DFT results

formula; symmetry; case; theory; remark; result; experiment
Ta2Pt; #140; -; r2SCAN; -; "density 17.56 g/cm³; mean distance to the nearest neighbour 2.688 Å; lattice constant a 6.390 Å; lattice constant c 5.161 Å; mean distance from the Pt site to its 10 nearest neighbours 2.709 Å"; -
BaSrAuZn; #160; -; HSE06; -; theoretical band gap 0.00 eV; -
VRh; #221; -; optPBE-vdW; -; volume 14.2 Å³/atom; VRh (P4/mmm): volume = 13.58 Å³/atom (diffraction)
Co5Pt; Cmmm; -; PBEsol; -; "density of states within about 0.2 eV of the Fermi level 1.101 states/eV per atom; spin polarisation near the Fermi level -68.40 %; shear modulus (Hill average) 116.4 GPa; Young's modulus (Hill average) 301.4 GPa; largest spin moment on one atom 1.719 μB; Poisson's ratio (Hill average) 0.294"; -
YNi2GeSb; #107; -; r2SCAN; without LO-TO splitting; top optical phonon 264 cm-1; -
In2GaSe3; #12; -; r2SCAN+D3(BJ); -; energy of formation -0.64 eV/atom; -
Cs3TeF; #221; -; PBEsol; without LO-TO splitting; top optical phonon 162 cm-1; -
MgLaAg2; #166; -; PBEsol; -; "density of states within about 0.2 eV of the Fermi level 0.775 states/eV per atom; mean Fermi velocity 4.559 10⁵ m/s"; -
Cs2InGaSe4; C2; -; HSE06; -; "highest zone-centre vibration of the computed cell 266.7 cm⁻¹; energy of mixing from CsGaSe2 and CsInSe2 in the C2/c structure 4.964 meV/atom"; -
K2SrSnS4; #121; -4.5% biaxial strain in the (001) plane; r2SCAN; -; volume 25.1 Å³/atom; -
Cu2SiSe3; Imm2; -; r2SCAN+SOC; -; energy of formation -0.34 eV/atom; -
Fr2Ga2Bi2O; #12; -; HSE06; without LO-TO splitting; top optical phonon 632 cm-1; -
Ti2Sn3S7Se3; #156; +0.75% uniaxial strain along [11-20]; rVV10; -; uniaxial stress, positive in tension 0.716 GPa; -
ordered BaMg0.5Cd1.5Ge2; #21; -; PBEsol; -; volume 24.1 Å³/atom; -
Pt2Ni2Cu3Ru; Fmmm; -; HSE06; -; volume 12.6 Å³/atom; -
Ca2BiSb2; #71; +2.4% biaxial strain in the (100) plane, other dimensions held; r2SCAN; -; "mean distance to the nearest neighbour 3.266 Å; shortest distance from Sb to its first shell of neighbours 3.172 Å; longest distance from Sb to its first shell of neighbours 3.515 Å"; -
WNi2Al; #123; -; PBEsol; without LO-TO splitting; top optical phonon 325 cm-1; -
SrAg2GaGe; #44; -; PET-MAD-S 1.6 (machine-learned potential); -; lowest optical phonon at the zone centre (negative if imaginary) 59.34 cm⁻¹; -
Cu3Sn4; #12; -; HSE06; -; volume 20.4 Å³/atom; -
Al3BN2P2; #156; -; r2SCAN+SOC; -; volume 13.1 Å³/atom; -
CsFeF6; #166; -; r2SCAN+SOC; -; "largest spin moment on one atom 2.480 μB; largest orbital moment on one atom, in size 0.002 μB"; -
LuGaNb2O8; #8; -; PBEsol; -; "mean electronic relative permittivity 4.578; long-wavelength refractive index (mean over directions) 2.140"; -
Pt3Se4Te2; P3m1; at 1 GPa; HSE06+D3(BJ); -; volume 20.0 Å³/atom; -
Fe7Pd; #229; -; LDA; -; net moment 2.35 μB/atom; -